First-principles data

We ran r2SCAN meta-GGA on monoclinic AlCsO$_2$ [P2/m] and found that its density is 4.53 g/cm³.
We ran DFT (PBE) on trigonal BeBaSbH [P3m1] and found that its density is 5.22 g/cm³, its energy above competing phases is -92 meV/atom and its cohesive energy is 3.26 eV/atom.
We ran r2SCAN meta-GGA on NaLiAu2Si2 [Imm2] and found that its density is 7.42 g/cm³, its cohesive energy is 3.48 eV/atom and its states at Fermi level is 0.24 per eV per atom.
We ran rev-vdW-DF2 on orthorhombic MoO$_2$Br$_2$ [Fmm2] and found that its energy of formation is -1.36 eV per atom. As measured, MoO2Br2 (phase not stated) has a formation enthalpy of -150.4 kcal/mol (298 K).
When Ca5Hg3 [I4/mcm] is calculated with DFT (PBE), the density is 5.31 g/cm³, the energy above competing phases is 10 meV/atom, the cohesive energy is 1.70 eV/atom and the states at Fermi level is 0.90 per eV per atom.
We ran r2SCAN with spin-orbit coupling on Tl3SbS4 [I-43m] and found that its spin splitting at the valence edge in r2SCAN is 0.000 meV, its spin splitting at the conduction edge in r2SCAN is 60 meV, its Rashba coefficient of the conduction edge in r2SCAN is 0.00 eV Å and its valley splitting of the valence edge in r2SCAN is 0.000 meV.
When rhombohedral BiTlSe$_2$ [R-3m] is calculated with DFT (PBE), the exfoliation energy is 3.4 meV/Å².
When CaFe4Ni8 [I4/mmm] is calculated with r2SCAN meta-GGA, the largest atomic moment is 3.01 μB, the magnetisation is 1.19 T, the size of the spin polarisation at Fermi level is 58 % and the lead of parallel spins over the best other order is 36 meV per magnetic atom.
When rock-salt MgTe is calculated with HSE06 hybrid DFT, the calculated least direct gap is 3.04 eV. Experimentally, MgTe (F-43m) has a band gap of 3.5 eV (quoted in the Experimental column of Table 1).
When ReGaGe [I4mm] (no spin) is calculated with r2SCAN meta-GGA, the energy of formation is -0.03 eV per atom.
When KPN2 [I-42d] is calculated with r2SCAN meta-GGA, the energy of formation is -0.67 eV per atom.
We ran r2SCAN+rVV10 on rhombohedral Sn$_2$Ag$_3$Lu$_3$Se$_8$ [R-3m] and found that its energy of formation is -1.09 eV per atom.
When LiZrPdGa [F-43m] is calculated with HSE06 hybrid DFT, the energy of formation is -0.74 eV per atom.
We ran r2SCAN meta-GGA on trigonal YRb$_3$F$_6$ [P-31c] and found that its volume is 23.5 Å³ per atom. Experiment gives YRb3F6 (I4/mmm) a volume of 20.16 Å³/atom (diffraction).
We ran r2SCAN+rVV10 on orthorhombic SnBa$_2$Te$_3$ [Imm2] and found that its energy of formation is -1.46 eV per atom.
When hexagonal Ru$_3$Mn$_3$CaP$_4$ [P-6m2] is calculated with r2SCAN meta-GGA, the density is 6.73 g/cm³, the cohesive energy is 4.76 eV/atom and the states at Fermi level is 0.355 per eV per atom.